According to PBEsol, ordered PbHf0.5Ti0.5O3 (No. 99) (-0.5% uniaxial strain parallel to [001]) has a cell volume per atom of 13.2 Å^3/atom.

According to PBEsol, Mn2ZnS3 (No. 71) (+1.5% uniaxial strain parallel to [001]) (remark: not the ground state) has a distance from S to its farthest first-shell neighbor of 2.514 angstrom and a mean transverse normal strain of -0.322 %.

According to PBE+U, SbCoO3 (Pnma) has an a of 5.588 angstrom, a b-axis length of 7.934 angstrom and a c-axis lattice parameter of 5.284 angstrom.

At the PBEsol level, ordered PbZr0.5Ti0.5O3 (No. 99) (biaxially strained by -2% in the (100) plane) shows a calculated E_gap of 2.11 eV.

According to r2SCAN, Cs2ZrBr3I3 (R3m) (+3% biaxial strain in the (0001) plane, other dimensions held) has an orientationally averaged effective hole mass (harmonic average) of 0.973 mₑ, a strain energy per atom of 4.466 meV/atom and a mean in-plane stress (negative in compression) of 0.552 GPa.

At the PBEsol level, AuCu I (biaxially strained by +2% in the (001) plane) shows a lowest ω_opt(Γ) (< 0 if imaginary) of 169.7 cm-1.

According to PBE+U, V2O5 (No. 12) (remark: doubtful: it relaxed to a cell whose proportions differ from the given one's by over 8%) has a cell volume per atom of 13.8 Å^3/atom. Experiment gives V2O5 (C2/m) a volume of 12.42 Å³/atom (diffraction).

At the PBE level, Pr2MnPd7P3 (I-4m2) shows a ΔE_f of -0.84 eV atom⁻¹.

According to SevenNet-l3i5 (machine-learned potential), ordered HgSe0.4Te0.6 (No. 160) (biaxially strained by +1% in the (001) plane) has a strain energy per atom of 1.458 meV/atom and a mean in-plane stress (negative in compression) of 0.669 GPa.

At the r2SCAN level, TiWO5 (No. 25) (+1.6% uniaxial strain parallel to [010]) shows a calculated direct gap E_g,dir of 0.835 eV.

At the MACE-MPA-0 (machine-learned potential) level, FeCo3 (No. 65) (+1.5% uniaxial strain parallel to [001]) shows a cell volume per atom of 11.3 Å^3/atom.

According to PET-MAD-S 1.6 (machine-learned potential), ordered Sn0.125Ge0.125Si0.75 (No. 38) (-0.8% uniaxial strain parallel to [010]) has a cell volume per atom of 22.0 Å^3/atom.